DFT results

- hafnium vanadium titanium nitride Hf$_2$VTiN$_4$ [No. 25]: PBEsol+DMFT largest long-lived d-shell local moment in the paramagnetic state 1.803 μ_B, largest instantaneous d-electron local moment 2.353 μ_B
- KTlS3 [Cmc21], +2.25% shear strain between [001] and [010]: PET-OMat-S (machine-learned potential) ΔE vs. the undeformed cell 0.315 meV per atom, shear stress 0.160 GPa
- Ba-Rh-Ga compound BaRh$_2$Ga [No. 166]: r2SCAN+D3(BJ) atomic volume 23.4 Å^3/atom
- titanium disulfide (TiS$_2$) [No. 136]: LDA lowest optical phonon frequency at Γ (imaginary shown as negative) 52.03 cm-1
- MgMnC$_2$O$_6$ [No. 148]: HSE net magnetization 0.50 Bohr magnetons per atom
- PtPd3 [R-3m]: PET-OMat-S (machine-learned potential) lowest optical phonon frequency at Γ (imaginary shown as negative) 54.19 cm-1
- Sn2BO3Br [P321]: GGA-PBEsol Debye temperature from elastic wave velocities 237.2 K
- cesium hafnium chloride (Cs$_2$HfCl$_6$) [No. 225]: B3PW91 calculated VBM–CBM gap 5.89 eV [measured: optical gap 5.6 eV (powder, photoluminescence excitation maximum of the intrinsic 375 nm emission)]
- Nb-V-W-Al compound Nb$_2$VWAl$_2$ [No. 12]: LDA (VWN) calculated VBM–CBM gap 0.00 eV
- B$_2$NP [No. 115], -1.5% biaxial strain parallel to (110): GW (G0W0 from r2SCAN) calculated lowest direct band-gap energy E$_{dir}$ 2.268 eV
- Ir$_3$P$_3$I$_5$Cl [No. 157]: rVV10 formation energy -0.47 eV/atom
- Ga$_2$Al$_3$P$_2$Sb$_3$ [No. 160]: PET-MAD-S 1.6 (machine-learned potential) incompressibility 61 GPa